Calculated properties

KNaZn$_{2}$F$_{6}$ in Fm-3m, [001] axis strained uniaxially by +3% / PW91 (remark: doubtful) / directional harmonic mean hole mass ⟨1/m$_{h}$*⟩⁻¹: 1.125 mₑ
MgZn$_{3}$Cr$_{8}$O$_{16}$ in Cm / PBE+U / magnetization M: 0.00 Bohr magnetons per atom
L12 PtCu$_{3}$ / PBEsol / formation energy from the elements: -0.13 eV/atom [measured: formation enthalpy = -43.19 kJ/mol (powder, direct synthesis calorimetry)]
SiNb3C2N2 in P-6m2 / PBE / volume: 10.6 Å³/atom
Zr3Si3N8 in R3, +2.4% biaxial strain in the (0001) plane / HSE06@PBE / calculated E$_{gap}$: 3.77 eV
ordered Ge$_{0.25}$Si$_{0.75}$ in P3m1, (0001) biaxial strain, ε = -1.5% / PBE (remark: without LO-TO splitting) / ω$_{max}$(Γ): 497 cm⁻¹ [measured: Ge0.25Si0.75 (diamond-type random alloy, Fd-3m): highest zone-centre phonon = 502 cm⁻¹ (film, 300 K, Raman scattering)]
ordered BiTe$_{0.5}$Se$_{0.5}$ in P3m1, +2.25% equibiaxial strain in (0001), other strain components zero / PBE+D3(BJ) / nearest-neighbor distance averaged over all atoms: 3.044 Å / shortest Bi–X distance (X in the first shell): 2.935 Å / d$_{max}$ from Bi to its first coordination shell: 3.477 Å
Cd$_{2}$Sn$_{2}$S$_{3}$Te in Pmmm / WC / volume: 23.8 Å³/atom
Ag$_{3}$Zn$_{3}$CdSn in Pmm2, (100) biaxial strain, ε = +0.8% / PBEsol / volume: 17.9 Å³/atom
GaAl2N2P in P21 / PET-OMat-S (machine-learned potential) / volume: 13.6 Å³/atom
ordered Mg$_{0.25}$Zn$_{0.75}$O in Cm, [001] axis strained uniaxially by -1% / PBE / volume: 12.3 Å³/atom
Li16Ta2P8O in R-3 / HSE06@PBE / calculated E$_{gap}$: 2.49 eV
ordered WS$_{0.5}$Se$_{1.5}$ in Pmn2$_{1}$ / r2SCAN+D3(BJ) / volume: 19.9 Å³/atom
Re2SeTe3 in #156, same cell size and shape as W2SeTe3 / rev-vdW-DF2 / mean density of states in a window of roughly ±0.2 eV centred on E$_{F}$: 1.003 states/eV per atom / spin polarization near the Fermi level: 10.87 % / maximum site-projected spin moment: 0.439 Bohr magnetons
antiperovskite Fe$_{3}$ZnC / PBEsol / mean density of states in a window of roughly ±0.2 eV centred on E$_{F}$: 0.696 states/eV per atom / spin polarization near the Fermi level: -71.19 % / G$_{VRH}$: 117.2 GPa / VRH Young's modulus: 302.6 GPa / elastic constant C$_{44}$: 90.97 GPa / maximum site-projected spin moment: 1.426 Bohr magnetons
low-temperature Li$_{3}$AsO$_{4}$, (001) biaxial strain, ε = +1.5% / PBE / electron band mass: 0.60 mₑ
SrGe$_{2}$Si$_{2}$ in P-3m1 / rSCAN / formation energy from the elements: -0.12 eV/atom
Pb3GeSe4 in P4/mmm / PBEsol / formation energy from the elements: -0.42 eV/atom
Cd2SeTe in Pmn21 / Stillinger-Weber (force field) / volume: 30.7 Å³/atom
ordered Sn$_{0.2}$Si$_{0.3}$Ge$_{0.5}$ in I-4m2 / GFN1-xTB (tight binding) / volume: 24.8 Å³/atom
rock-salt ZrN / PBE / mean density of states in a window of roughly ±0.2 eV centred on E$_{F}$: 0.335 states/eV per atom / average Fermi velocity: 10.20 10⁵ m/s
Ge$_{3}$N$_{2}$P$_{2}$ in Pm / MACE-MPA-0 (machine-learned potential) / volume: 16.5 Å³/atom
Cu$_{3}$Cl$_{2}$Br in I4/mmm / GFN1-xTB (tight binding) / B$_{0}$: 78 GPa
LiAlNb$_{2}$O$_{6}$ in Pmm2, at 8 gigapascals / r2SCAN / mean density of states in a window of roughly ±0.2 eV centred on E$_{F}$: 0.315 states/eV per atom